DFT results

## ordered Cs0.5Rb0.5PaSe3 (P4/mmm, tetragonal)
r²SCAN results
V/N: 33.4 A^3/atom

## Hg3Au2S4 (Pban)
r2SCAN+rVV10 results
V/N: 25.2 A^3/atom

## Ra2HfO4 (I4/mmm, tetragonal)
r²SCAN results
V/N: 17.6 A^3/atom

## IrOF3 (Cc, monoclinic)
r²SCAN results
V/N: 12.1 A^3/atom

## Cr3WO8 (P2, monoclinic)
r2SCAN+U results
V/N: 10.1 A^3/atom

## TiV2S4 (C2/m, monoclinic)
r²SCAN results
V/N: 17.1 A^3/atom

## CaY2H4 (P-3m1, trigonal)
r²SCAN results
V/N: 15.7 A^3/atom

## AlWO4 (C2/m, monoclinic)
r2SCANh results
V/N: 11.5 A^3/atom
experiment: volume = 9.78 Å³/atom (diffraction)

## La2CdAl3 (P6/mmm, hexagonal)
r²SCAN results
V/N: 25.4 A^3/atom

## Ag2GaBS4 (I-4)
r²SCAN results
V/N: 18.8 A^3/atom

## NaAlH4 (P-43m, cubic)
PBE results
V/N: 14.4 A^3/atom
experiment: NaAlH4 (I41/a): volume = 11.92 Å³/atom (diffraction)

## Re3Se3SBr (P-1, triclinic)
r2SCAN+rVV10 results
V/N: 22.3 A^3/atom

## SnBrCl (Amm2, orthorhombic)
optB86b-vdW results
V/N: 27.2 A^3/atom

## CsSmO2 (P63/mmc)
PBE results
V/N: 19.9 A^3/atom
experiment: volume = 19.49 Å³/atom (diffraction)

## (POBr3)2(Br2) (P-1, triclinic)
r2SCAN+D4 results
V/N: 32.2 A^3/atom

## Na2PtH6 (P-31m, trigonal)
r²SCAN results
V/N: 11.1 A^3/atom

## BiNiReO6 (P312, trigonal)
r2SCAN+U results
V/N: 12.6 A^3/atom

## Li3Si (Fm-3m, cubic)
PBE results
V/N: 14.5 A^3/atom

## TiSnSb (Fddd)
r²SCAN results
V/N: 21.8 A^3/atom
experiment: volume = 21.56 Å³/atom (diffraction)

## ordered Cs0.5Rb1.5CuP (Pm, monoclinic)
r²SCAN results
V/N: 30.2 A^3/atom

## CoMoCl5 (C2/m, monoclinic)
r2SCAN+U results
V/N: 24.4 A^3/atom

## Li3AlH6 (Pnn2)
r²SCAN results
V/N: 8.6 A^3/atom
experiment: Li3AlH6 (R-3): volume = 8.94 Å³/atom (diffraction)

## KLaF4 (I41/amd)
r2SCAN+rVV10 results
V/N: 16.7 A^3/atom

## Lu4CO2Se2 (R-3m)
rev-vdW-DF2 results
V/N: 17.3 A^3/atom